Calculated properties

HSE06 run on BaBiCdF, (100) film, thickness t ≈ 9 Å (ordered-cell indices), As substitution at the outermost Bi sites finished: calculated lowest direct bandgap = 1.030 eV
HSE06 run on paratellurite (tellurium(IV) oxide), (100) surface plane, t_film = 9.7 Å finished: calculated lowest direct bandgap = 4.063 eV; vs experiment: bulk TeO2 (alpha-TeO2 (paratellurite), P41212): smallest direct gap = 3.79 eV (powder, diffuse reflectance spectroscopy)
HSEsol run on SrMg2F6 (P-31m), (11-20) surface, 5.2 Å film finished: calculated lowest direct bandgap = 8.344 eV
HISS+SOC run on O4SnZr (I-4m2), (100) surface plane, t_film = 4.0 Å finished: calculated lowest direct bandgap = 5.451 eV
HISS+SOC run on BeCdHgTe3 (Cm), (010) surface plane, t_film = 8.7 Å finished: calculated lowest direct bandgap = 2.325 eV
HSE06 run on Sr2AsI (R-3m), (11-20) surface, 9.1 Å film finished: calculated lowest direct bandgap = 1.662 eV
HSE12s run on GeO4Ti (C2/m), (100) surface plane, t_film = 4.7 Å finished: calculated lowest direct bandgap = 4.120 eV
HSE06 run on Al2O6SrTi (C2/c), (001) surface plane, t_film = 8.3 Å finished: calculated lowest direct bandgap = 4.164 eV
HSE06 run on INaO4 (C2/c), (001) surface plane, t_film = 11.7 Å finished: calculated lowest direct bandgap = 4.037 eV
PBEsol run on Al3As3InP (P3m1), (11-20) surface plane, t_film = 4.0 Å finished: calculated lowest direct bandgap = 2.018 eV
r2SCAN+rVV10 run on cadmium monoxide (Pm-3n) finished: calculated lowest direct bandgap = 0.482 eV; vs experiment: CdO (Fm-3m): smallest direct gap = 2.26 eV (polycrystal, optical, degenerate n-type, annealed at 900 C, Burstein-shifted, photocurrent spectroscopy)
HSE06 run on Br6MgRbSb (P312) finished: calculated lowest direct bandgap = 3.826 eV
HSEsol run on Ag2BrCl (I-42d), (110) surface plane, t_film = 10.6 Å finished: calculated lowest direct bandgap = 2.731 eV
MS0 run on Ge2I6Mg (C2/m), sheet, 2 ML finished: calculated lowest direct bandgap = 2.578 eV
HSE06 run on stannous selenide (I4/m), (100) surface plane, t_film = 11.4 Å finished: calculated lowest direct bandgap = 2.038 eV; vs experiment: bulk SnSe (orthorhombic layered, Pnma): smallest direct gap = 1.06 eV (single crystal, 300 K, spectroscopic ellipsometry)
HSE03 run on CdHgSe5Zn3 (Imm2), (100) surface plane, t_film = 6.2 Å finished: calculated lowest direct bandgap = 1.947 eV
HSE06 run on AgBa2O6Sb (I4/m) finished: calculated lowest direct bandgap = 2.245 eV
N12-SX run on Bi2CdK4 (R-3m) finished: calculated lowest direct bandgap = 0.903 eV
PBEsol run on lanthanum orthovanadate (I41/a), (001) surface plane, t_film = 11.9 Å finished: calculated lowest direct bandgap = 2.939 eV
HISS run on Cu2Se4SnTl2 (Fmm2) finished: calculated lowest direct bandgap = 1.199 eV
WC run on HgMgS2 (R-3m), (11-20) surface plane, t_film = 3.9 Å finished: calculated lowest direct bandgap = 2.861 eV
rev-vdW-DF2 run on aluminium trichloride (R-3), sheet, layer number N = 1 finished: calculated lowest direct bandgap = 5.657 eV
HISS run on In2Ga2STe5 (Cm), (010) surface, 4.2 Å film finished: calculated lowest direct bandgap = 2.322 eV
AM05 run on In4AlP3Sb2 (I-4m2), (100) surface, 4.3 Å film finished: calculated lowest direct bandgap = 1.026 eV
HSE06+D3 run on PbTe2Zn (R3m) finished: calculated lowest direct bandgap = 1.287 eV
HSE06 run on In3N2P (Imm2), (100) surface, 7.4 Å film finished: calculated lowest direct bandgap = 1.575 eV
r2SCAN+rVV10 run on plumbous oxide (P63mc) finished: calculated lowest direct bandgap = 2.228 eV; vs experiment: PbO (P4/nmm): smallest direct gap = 2.84 eV (300 K, optical absorption)
PBEsol run on Cd3SSeTe (P63mc), (10-10) surface, 3.8 Å film finished: calculated lowest direct bandgap = 1.456 eV
LDA run on Ca4O3F2 (C2/m), (110) surface, 12.6 Å film finished: calculated lowest direct bandgap = 2.519 eV
HSE06 run on lutetium orthoniobate (C2/m), (001) surface plane, t_film = 13.5 Å finished: calculated lowest direct bandgap = 5.237 eV
PBEsol run on SnGe2 (I-4m2), (100) surface, 4.2 Å film, hydrogen-capped finished: calculated lowest direct bandgap = 1.066 eV
optB88-vdW run on Cl4NaOTa (C2/m), sheet, 2 ML (remark: doubtful: the cells may differ in a second way, such as a distortion that only some of them made, so their differences needn't come from the stated change) finished: calculated lowest direct bandgap = 2.933 eV